First-principles data

[revTPSS] MoZrS2SeTe (P1) (remark: doubtful: it includes the strain energy of another functional's geometry): energy of mixing from Mo2S2SeTe and Zr2S2SeTe in the Cm structure = 74.67 meV/atom
[r2SCAN+D3(BJ)+SOC] Bi2GeO5 (Cmc21): computed smallest direct gap = 2.910 eV; vs measured: Bi2GeO5 (orthorhombic, Cmc21): optical gap = 3.35 eV (powder, nanostructure, from absorption edge near 370 nm, nanosheet microflowers, UV-vis diffuse reflectance)
[GGA-PBEsol] K3SbSe3 (R3m), in the K3SbTe3 lattice: computed band gap = 1.94 eV
[HSE06 hybrid DFT] FeVF6 (R-3): volume = 13.4 Å³ per atom
[GFN1-xTB (tight binding)] Si3GeSn2 (P3m1): elastic constant C44 = 20.83 GPa, Poisson's ratio (Hill average) = 0.337, Vickers hardness (empirical estimate) = 3.671 GPa, longitudinal speed of sound in a polycrystal = 4.833 km/s, transverse speed of sound in a polycrystal = 2.394 km/s, elastic Debye temperature = 271.0 K
[HISS+SOC] PtTiS3Se (P3m1): computed smallest direct gap = 1.022 eV
[AM05] CuCsSe (Cmcm) (remark: doubtful: it relaxed to a cell whose proportions differ from the given one's by over 8%): hole mass (harmonic mean over directions) = 0.945 m_e
[optB86b-vdW] PtV (P4/mmm): formation energy = -0.57 eV per atom
[HSE06 hybrid DFT] Ta2O5 (Cmmm), +3.6% biaxial strain in the (100) plane: computed smallest direct gap = 4.041 eV, energy relative to the unstrained cell = 54.09 meV/atom, mean in-plane stress, positive in tension = 16.34 GPa; vs measured: unstrained Ta2O5 (Amm2): band gap = 4.0 eV (powder, diffuse reflectance)
[r2SCAN+rVV10] InCu3 (I4/mmm): volume = 13.6 Å³ per atom
[GGA-PBEsol] AgMg2GaTe4 (I-42m): elastic Debye temperature = 178.5 K
[rev-vdW-DF2] CdZn3Se3Te (Cm): computed band gap = 0.22 eV